First-principles data

Compound & Symmetry & Case & Functional & Remark & Result & experiment \\
\hline
α-cristobalite GeO$_{2}$ & - & - & PBE & - & energy per atom referenced to the C2221 structure -28.22 meV/atom & - \\
Nb$_{8}$Ni$_{2}$AlSi & P422 & - & PET-OMat-S (machine-learned potential) & - & cell volume per atom 16.5 Å^3/atom & - \\
Ca$_{2}$ZrTiO$_{6}$ & Fm-3m & - & r2SCAN0 & - & theoretical minimum direct band gap 5.102 eV & - \\
Li$_{2}$AuGa & F-43m & - & MS2 & - & cell volume per atom 14.5 Å^3/atom & volume = 14.81 Å³/atom (diffraction) \\
Li$_{2}$Se & Fm-3m & under an applied pressure of 4 GPa & PBE & - & theoretical E$_{g}$ 2.89 eV & - \\
L12 LaSn$_{3}$ & - & - & r2SCAN & - & enthalpy of formation -0.57 eV per atom & formation enthalpy = -60.6 kcal/mol (AuCu3 type) \\
orthorhombic tridymite (SiO$_{2}$) & C222$_{1}$ & ε_[100] = +1%, uniaxial & non-SCC DFTB (tight binding) & - & cell volume per atom 14.1 Å^3/atom & unstrained SiO2 (C2221): volume = 15.08 Å³/atom (diffraction) \\
Pb$_{6}$S$_{5}$Se & P-3m1 & - & r2SCAN & - & modulus of rigidity (Hill average) 31.74 GPa; E$_{VRH}$ 80.30 GPa; C$_{11}$ 96.93 GPa; C$_{12}$ 30.30 GPa; C$_{13}$ 43.49 GPa & - \\
ZnIn2Se4 & Fd-3m & - & MACE-MPA-0 (machine-learned potential) & - & energy per atom referenced to the Aem2 structure 47.69 meV/atom & - \\
NbCoSi & P-62m & +2.25% shear, axes [0001] and [1-100] & r2SCAN & - & average nearest-neighbor distance 2.426 Å; minimum distance from Si to its nearest neighbors 2.344 Å; longest Si bond length in the first coordination shell 2.620 Å & - \\
As2Se3 & - & sheet & PBE+D3 & - & E$_{vac}$ − E$_{CBM}$ 3.97 eV & - \\
Rh4Ti3Al & Im-3m & - & MACE-MPA-0 (machine-learned potential) & without LO-TO splitting & top zone-centre optical mode 278 cm⁻¹ & - \\